Calculated properties

seligmannite PbCuAsS3 / PBE / lattice constant a: 7.701 Å / lattice constant b: 8.214 Å / lattice constant c: 9.066 Å [experiment: a = 7.636, b = 8.081, c = 8.747 Å (diffraction, on the paper's own axes)]
chalcopyrite ZnGeAs2 / rev-vdW-DF2 / lattice constant a: 5.713 Å / lattice constant c: 11.293 Å [experiment: a = 5.672, c = 11.153 Å (chalcopyrite, 298 K)]
iodargyrite (AgI) / PBE / lattice constant a: 4.684 Å / lattice constant c: 7.659 Å [experiment: a = 4.58, c = 7.49 Å (hexagonal, X-ray diffraction)]
chalcopyrite MnGeAs2 / rVV10 / lattice constant a: 5.842 Å / lattice constant c: 11.237 Å
BiTaO4 (space group Pnna) / PBE / lattice constant a: 5.739 Å / lattice constant b: 11.917 Å / lattice constant c: 5.041 Å [experiment: a = 5.638, b = 11.773, c = 4.961 Å (diffraction, on the paper's own axes)]
CaTaO2N (space group Pmc2_1) / PBEsol / lattice constant a: 7.760 Å / lattice constant b: 5.534 Å / lattice constant c: 5.646 Å
beta-MnS / r2SCAN+D4 / lattice constant a: 5.515 Å [experiment: a = 5.615 Å (zinc blende, diffraction reference card)]
BaCuSF (space group P4/nmm) / vdW-DF3-opt2 / lattice constant a: 4.082 Å / lattice constant c: 8.979 Å [experiment: a = 4.123, c = 9.033 Å]